DFT results

We ran PBE on Ba2CaWSe6 (No. 87) (remark: doubtful: it includes the strain energy of another functional's geometry) and found that its enthalpy of formation is -1.18 eV/atom. When CoAg2Al (No. 156) (+1.5% uniaxial strain along [11-20]) is calculated with PBEsol, the density of states within about 0.2 eV of the Fermi energy is 0.648 states/eV per atom, the mean Fermi speed is 3.895 10⁵ m/s, the DOS spin polarization near EF is -37.90 %, the maximum local spin moment is 1.111 μB, the strain energy is 1.123 meV per atom and the stress along the uniaxial loading direction (positive for tension) is 1.692 GPa. When Ti2SeTe3 (No. 11) is calculated with r2SCAN+D3(BJ), the enthalpy of formation is -0.94 eV/atom. When w-BN (+1% uniaxial strain along [1-100]) is calculated with LDA, the cell length a is 2.545 Å, the c is 4.179 Å, the crystal density is 3.536 g/cm3, the average nearest-neighbor distance is 1.553 Å, the shortest center-to-vertex distance in the N coordination polyhedron is 1.553 Å and the maximum first-shell N–neighbour separation r_max is 1.565 Å. When unstrained BN (w-BN, P63mc) is measured, a = 2.55, c = 4.213 Å (298 K, X-ray structural analysis). When unstrained BN (wurtzite, P63mc) is measured, the density is 3.48 g/cm³ (300 K). When GaAlN2 (No. 187) is calculated with PBEsol, the cell length a is 3.305 Å, the c is 4.428 Å, the crystal density is 4.942 g/cm3 and the average nearest-neighbor distance is 1.908 Å. We ran HSE06@PBE on InB5N6 (Amm2) and found that its calculated direct band gap is 2.233 eV. We ran LAK on ZrTiTa4Si12 (No. 3) (remark: doubtful: it includes the strain energy of another functional's geometry) and found that its enthalpy of formation is -0.38 eV/atom. When ferroelectric CsH2PO4 (-2.4% biaxial strain in the (001) plane, other dimensions held) is calculated with PBEsol (remark: doubtful; without LO-TO splitting), the highest-frequency Γ mode without LO–TO splitting is 2177 cm-1. In experiments on unstrained CsH2PO4 (P21), the highest zone-centre phonon is 2680 cm⁻¹ (80 K, Raman). We ran rev-vdW-DF2 on HfZr2S3Se3 (P3m1) (-1.5% uniaxial strain along [11-20]) and found that its volume is 23.4 Å^3/atom. We ran PW91 on Ni2CuAl3 (No. 6) (+1.5% biaxial strain in the (100) plane) and found that its calculated E_gap is 0.00 eV. We ran GFN1-xTB (tight binding) on In5BN6 (No. 8) and found that its volume is 15.3 Å^3/atom. We ran PBEsol on In3Al4P3As4 (No. 160) (at 4.5 GPa) and found that its effective mass of electrons is 0.35 m_e. We ran MEAM (force field) on Co6Pd (No. 12) (-3% biaxial strain in the (100) plane, other dimensions held) and found that its strain energy is 38.10 meV per atom and its mean in-plane stress σ∥ (positive = tensile) is -18.68 GPa. When ScCuSTe (Pmm2) is calculated with r²SCAN, the maximum first-shell S–neighbour separation r_max is 2.437 Å. We ran LDA on L12 Fe3Ga (-0.8% uniaxial strain along [001]) and found that its magnetic moment per atom is 1.61 μB per atom. We ran r2SCAN+rVV10 on Co3NiAl4 (No. 146) and found that its density of states within about 0.2 eV of the Fermi energy is 0.708 states/eV per atom. When In3BP4 (No. 215) (at 2 GPa) is calculated with PBEsol (remark: doubtful), the hole effective mass mh* harmonically averaged over directions is 0.454 m_e. We ran LDA on Pb4SnS2Te3 (No. 12) (+1% biaxial strain in the (001) plane) and found that its strain energy is 2.050 meV per atom and its mean in-plane stress σ∥ (positive = tensile) is 1.081 GPa. When AgCu3Au2Sn2 (No. 38) is calculated with MACE-MPA-0 (machine-learned potential) (remark: without LO-TO splitting), the highest-frequency Γ mode without LO–TO splitting is 163 cm-1. When MnPtGa2 (No. 225) (on the lattice of MnCoGa2) is calculated with rSCAN, the magnetic moment per atom is 0.60 μB per atom. When ScGe (No. 63) is calculated with PBE, the density of states within about 0.2 eV of the Fermi energy is 0.504 states/eV per atom and the mean Fermi speed is 4.403 10⁵ m/s. When θ-TaN (No. 187) is calculated with PET-OMat-S (machine-learned potential) (remark: without LO-TO splitting), the highest-frequency Γ mode without LO–TO splitting is 529 cm-1. When PdTe2 (P-3m1) is calculated with vdW-DF-cx (remark: doubtful: it includes the strain energy of another functional's geometry), the energy difference ΔE vs. the pyrite-type (Pa-3) polymorph is -18.57 meV per atom. We ran PBEsol on a 2D form of CaH2O2 (+1.5% biaxial strain in its plane) and found that its lowest optical-branch frequency at the BZ center (negative for an imaginary mode) is 238.5 cm-1.